When titanium (Ti) (Im-3m) is calculated with optB86b-vdW, the density of electronic states g(E) within roughly 0.2 eV on either side of the Fermi level is 2.208 states/eV per atom and the avg. Fermi velocity vF is 3.059 10⁵ m/s.
When CuSn2SbF8 (P4mm) is calculated with DFT (LDA), the me* is 2.01 m0.
When PbSnO2 (P4mm) is calculated with DFT (LDA), the average volume per atom is 18 Å³ per atom.
When Y2Ru2O7 (Fd-3m) is calculated with MACE-MPA-0 (machine-learned potential), the average volume per atom is 12 Å³ per atom.
We ran DFT-PBEsol on Cu2ZnPbS4 (Pmn21) and found that its density of electronic states g(E) within roughly 0.4 eV on either side of the Fermi level is 0.416 states/eV per atom.
We ran DFT-r2SCAN on C16 Zr2Fe (uniaxially strained by +1% along [100]) and found that its density of electronic states g(E) within roughly 0.2 eV on either side of the Fermi level is 0.880 states/eV per atom, its energy difference ΔE with respect to the unstrained lattice is 0.439 meV atom⁻¹ and its uniaxial normal stress (compression negative) is 0.718 GPa.
We ran GFN1-xTB (tight binding) on ZrTi3O8 (Cm) (-1% biaxial strain in the (100) plane) and found that its average volume per atom is 11 Å³ per atom.
When ordered ScGa0.5Al0.5O3 (P-6m2) (-3% (0001) biaxial strain) is calculated with DFT (LDA), the length of lattice vector a is 3.133 Å, the unit cell dimension c is 11.84 Å, the D_calc is 4.662 g/cc, the mean nearest-neighbour distance is 1.910 Å, the distance from aluminum to the closest atom in its first coordination shell is 1.809 Å and the maximum first-shell Al–neighbour separation r_max is 1.872 Å.
We ran PET-OMat-S (machine-learned potential) on ZrSi4C5 (R3m) and found that its frequency of the lowest Γ-point optical mode (negative values denote imaginary frequencies) is 42.48 cm^-1.
We ran DFT-PBE on CdCuSSe (Pmm2) and found that its frequency of the lowest Γ-point optical mode (negative values denote imaginary frequencies) is 56.77 cm^-1.
When MgZnSiO4 (Imma) (under uniaxial strain of +2.4% in the [010] direction, other dimensions fixed) is calculated with DFT-r2SCAN, the mean nearest-neighbour distance is 1.787 Å, the distance from magnesium to the closest atom in its first coordination shell is 2.083 Å and the maximum first-shell Mg–neighbour separation r_max is 2.091 Å.
When ordered PbS0.25Se0.25Te0.5 (P2/m) is calculated with DFT-PBE, the average volume per atom is 32 Å³ per atom.
When ordered In0.5Ga0.5Te (R3m) is calculated with PBE+D3(BJ), the length of lattice vector a is 4.198 Å, the unit cell dimension c is 25.54 Å, the D_calc is 5.622 g/cc and the mean nearest-neighbour distance is 2.697 Å.
We ran GFN1-xTB (tight binding) on ordered Si0.5Ge0.25Sn0.25 (P3m1) (uniaxially strained by +0.5% along [0001]) and found that its average volume per atom is 25 Å³ per atom.
When TiCo2Al2 (I4/mmm) is calculated with PET-OMat-S (machine-learned potential), the average volume per atom is 13 Å³ per atom.
When AgAlO2 (Pna21) (+2.4% biaxial strain in the (010) plane) is calculated with DFT-PBEsol, the frequency of the lowest Γ-point optical mode (negative values denote imaginary frequencies) is 45.18 cm^-1.
We ran DFT-r2SCAN on Au9InSn2 (P2) (+3.6% (001) biaxial strain) and found that its density of electronic states g(E) within roughly 0.4 eV on either side of the Fermi level is 0.322 states/eV per atom and its mean in-plane normal stress in the tension-positive convention is 1.924 GPa.
When an atomically thin sheet of TiSn2S6 (in-plane εxx = εyy = -1.5%) is calculated with DFT (LDA), the energy difference ΔE with respect to the unstrained lattice is 5.120 meV atom⁻¹ and the average in-plane stress σ2D (+ tensile, − compressive) is -1.484 N/m.
We ran DFT-PBE on PbVH8 (Amm2) (remark: not the ground state) and found that its ΔHf is 0.4 eV/atom.
We ran GW (G0W0@PBE) on ordered ZnS0.5Se0.5 (P3m1) (at 2 GPa) and found that its computed direct gap Eg,dir is 2.589 eV.
When TiCoPtCu (Pmmm) is calculated with DFT-PBEsol, the D_calc is 11.98 g/cc, the mean nearest-neighbour distance is 2.553 Å, the length of lattice vector a is 3.512 Å, the lattice parameter b is 3.708 Å, the unit cell dimension c is 3.890 Å and the mean Cu-site bond distance (CN = 12) is 2.620 Å.
When face-centered cubic palladium is calculated with PET-OMat-S (machine-learned potential), the bulk modulus K is 159 GPa. As measured, it has a bulk modulus of 180.8 GPa (298 K, isothermal).
When CoNiSi4 (P4/mmm) (-3% biaxial strain in the (001) plane) is calculated with GFN1-xTB (tight binding) (remark: without LO-TO splitting), the highest phonon wavenumber at q = 0 (without LO–TO splitting) is 370 cm^-1.
When ferroelectric LiNbO3 (R3c) is calculated with PBE0@PBE, the computed direct gap Eg,dir is 6.188 eV. Measurements on it find a smallest direct gap of 4.0 eV (single crystal, 298 K, direct transition).
When trigonal elemental selenium (P3121) (uniaxially strained by +2% along [11-20]) is calculated with PBE+D3(BJ) (remark: doubtful: it relaxed to a cell whose proportions differ from the given one's by over 8%), the average volume per atom is 25 Å³ per atom. In experiments on unstrained Se (P3221), the volume is 27.10 Å³/atom (diffraction).
When chromium thiobromide (CrSBr) (Pmmn) (spin-unpolarized) is calculated with DFT-PBEsol (remark: doubtful: it includes the strain energy of another functional's geometry), the energy relative to the FM-initialized state is 846.7 meV per Cr atom.
When ordered PbS0.5Se0.5 (R-3m) (-1.5% (0001) biaxial strain) is calculated with DFT-PBE, the lattice strain perpendicular to the (0001) planes is 1.504 %.
We ran GW (G0W0@PBE) on Al2PAs (P3m1) (-0.8% uniaxial strain along [0001]) and found that its computed band gap is 2.4 eV.
When ScZnInO4 (R3m) is calculated with MACE-MPA-0 (machine-learned potential), the stiffness matrix element C44 is 48.34 GPa, the isotropic Poisson ratio (VRH) is 0.335, the polycrystalline longitudinal sound velocity is 6.202 km s⁻¹, the polycrystalline shear wave velocity is 3.092 km s⁻¹ and the elastic Debye temperature θD is 438.2 K.
We ran PET-OMat-S (machine-learned potential) on Bi2SbCl (R-3m) (remark: without LO-TO splitting) and found that its highest phonon wavenumber at q = 0 (without LO–TO splitting) is 131 cm^-1.
We ran DFT-HSE06 on Ga2PAs (Cm) and found that its computed direct gap Eg,dir is 1.658 eV. In experiments on GaP0.5As0.5 (alloy, F-43m), the smallest direct gap is 2.04 eV (polycrystal, 1e+17 carriers per cm³, 300 K, electroreflectance).
We ran DFT-HSE06 on Bi2FeAlO6 (R3) and found that its highest spin moment of any atom is 4.192 μ_B.